Volume: calculated and measured

### LuCoO3 perovskite
| source | value | notes |
|---|---|---|
| CHGNet 0.3.0 (machine-learned potential) | 10.66 Å³/atom | calculated |
| DFT-PBEsol | 9.78 Å³/atom | calculated |
| r2SCAN+U | 9.95 Å³/atom | calculated |
| DFT-r2SCAN | 9.91 Å³/atom | calculated |
| PBE+U | 10.05 Å³/atom | calculated |
| DFT-PBE | 10.21 Å³/atom | calculated |
| measured | 10.01 Å³/atom | diffraction |

### Ni2SiO4 spinel
| source | value | notes |
|---|---|---|
| RPBE | 9.85 Å³/atom | calculated |
| MS2 | 9.26 Å³/atom | calculated |
| PBE0 | 9.29 Å³/atom | calculated |
| DFT-HSE06 | 9.3 Å³/atom | calculated |
| r2SCANh | 9.23 Å³/atom | calculated |
| DFT-r2SCAN | 9.289 Å³/atom | calculated |
| DFT-PBEsol | 9.217 Å³/atom | calculated |
| DFT-PBE | 9.57 Å³/atom | calculated |
| measured | 9.30 Å³/atom | 293 K, diffraction |
| measured | 9.30 Å³/atom | 296 K, diffraction |

### elpasolite K2NaRhF6 (Fm-3m)
| source | value | notes |
|---|---|---|
| DFT-PBE | 15.4 Å³/atom | calculated |
| measured | 14.62 Å³/atom | diffraction |

### Sc2CrB6 (Pbam)
| source | value | notes |
|---|---|---|
| DFT-r2SCAN | 9.32 Å³/atom | calculated |
| measured | 8.91 Å³/atom | diffraction |

### Na7Fe3O8 (P-1)
| source | value | notes |
|---|---|---|
| r2SCAN+U | 13.45 Å³/atom | calculated |
| measured | 13.67 Å³/atom | diffraction |
| measured | 13.89 Å³/atom | diffraction |

### MnBC5O5Cl2 (Fdd2)
| source | value | notes |
|---|---|---|
| HSE06+D3 | 17.61 Å³/atom | calculated |
| r2SCAN+D3(BJ) | 16.61 Å³/atom | calculated |
| rVV10 | 16.52 Å³/atom | calculated |
| r2SCAN+rVV10 | 16.2 Å³/atom | calculated |
| r2SCAN+U+rVV10 | 16.25 Å³/atom | calculated |
| optB88-vdW | 15.17 Å³/atom | calculated |
| SevenNet-0+D3(BJ) (machine-learned potential) | 17.21 Å³/atom | calculated |
| measured | 17.30 Å³/atom | 173 K, diffraction |

### EuMg2Bi2 (P-3m1)
| source | value | notes |
|---|---|---|
| SevenNet-l3i5 (machine-learned potential) | 31.94 Å³/atom | calculated |
| DFT-r2SCAN | 31.32 Å³/atom | calculated |
| PET-OMat-S (machine-learned potential) | 31.85 Å³/atom | calculated |
| DFT-PBEsol | 30.07 Å³/atom | calculated |
| DFT-PBE | 31.76 Å³/atom | calculated |
| r2SCAN+rVV10 | 30.78 Å³/atom | calculated |
| MACE-MPA-0 (machine-learned potential) | 31.47 Å³/atom | calculated |
| measured | 30.90 Å³/atom | 173 K, diffraction |

### C2H2N4O2 (P21/c)
| source | value | notes |
|---|---|---|
| r2SCAN+rVV10 | 10.01 Å³/atom | calculated |
| measured | 10.72 Å³/atom | 173 K, diffraction |
| measured | 10.54 Å³/atom | 102 K, diffraction |
| measured | 10.54 Å³/atom | 100 K, diffraction |

### Rb2MoS4 (Pnma)
| source | value | notes |
|---|---|---|
| DFT-r2SCAN | 30.82 Å³/atom | calculated |
| r2SCANh | 30.77 Å³/atom | calculated |
| r2SCAN+rVV10 | 29.52 Å³/atom | calculated |
| measured | 30.18 Å³/atom | 293 K, diffraction |

### CrO(OH) (Pmn21)
| source | value | notes |
|---|---|---|
| DFT-r2SCAN | 7.78 Å³/atom | calculated |
| DFT-HSE06 | 7.77 Å³/atom | calculated |
| r2SCAN+U | 7.82 Å³/atom | calculated |
| DFT-PBEsol | 7.55 Å³/atom | calculated |
| r2SCAN+rVV10 | 7.71 Å³/atom | calculated |
| DFT-PBE | 7.92 Å³/atom | calculated |
| r2SCAN+U+rVV10 | 7.75 Å³/atom | calculated |
| measured | 7.82 Å³/atom | diffraction |
| measured | 7.70 Å³/atom | diffraction |
| measured | 7.82 Å³/atom | diffraction |

### 6H-LiBa3Ir2O9
| source | value | notes |
|---|---|---|
| DFT-r2SCAN | 13.83 Å³/atom | calculated |
| DFT-PBEsol | 13.37 Å³/atom | calculated |
| measured | 13.80 Å³/atom | diffraction |

### C10H6Cl4O2P2 (P21)
| source | value | notes |
|---|---|---|
| r2SCAN+rVV10 | 13.71 Å³/atom | calculated |
| measured | 14.51 Å³/atom | 293 K, diffraction |